First-principles data

r2SCAN+U predicts that beryllium ferrite (space group Pnma, No. 62) has a volume per atom of 9.4 Å^3/atom.
DFT (r2SCAN) gives OsGa3 (space group P42/mnm, No. 136) an electronic contribution to the dielectric constant from r2SCAN of 15.29.
r2SCAN+rVV10 predicts that the (110) face of cubic Rb3Bi has a surface energy per unit area of 0.31 J m⁻².
r2SCAN+U gives SrCaCrNbO6 (space group Pc) a shear modulus of 99 GPa and a Young's modulus E of 252 GPa.
r2SCAN+rVV10 predicts that PbAl2S4 (space group Cccm, No. 66) has a shear modulus of 26 GPa and a Young's modulus E of 65 GPa.
DFT (r2SCAN) predicts that nickel diantimonide (space group Pnnm, No. 58) has a volume per atom of 21.1 Å^3/atom. In the lab, it shows a volume of 19.00 Å³/atom (diffraction).
DD-r2SCANH with spin-orbit coupling predicts that bismuth tantalate (space group I41/amd, No. 141) has a minimum direct energy gap less the fundamental gap with the dielectric-dependent hybrid DD-r²SCANH of 0.44 eV.
r2SCAN+rVV10 gives ordered ZnTe0.75Se0.25 (space group P-43m, No. 215) a lattice contribution to the thermal conductivity along a at room temperature (Boltzmann transport, r2SCAN functional) of 13.50 W/mK, a phonon thermal conductivity along b at room temperature from r²SCAN Boltzmann transport calculations of 13.50 W/mK, a c-axis lattice thermal conductivity at room temperature from the Boltzmann transport equation with r2SCAN of 13.50 W/mK, a r2SCAN BTE mean free path Λ50 at 50% thermal conductivity accumulation at room temperature of 215.6 nm, an isotopically pure average lattice thermal conductivity at room temperature (r2SCAN, BTE) of 13.96 W/mK and a four-phonon contribution to the total scattering rate of heat-carrying phonons at room temperature (BTE, r2SCAN) of 17.0 %.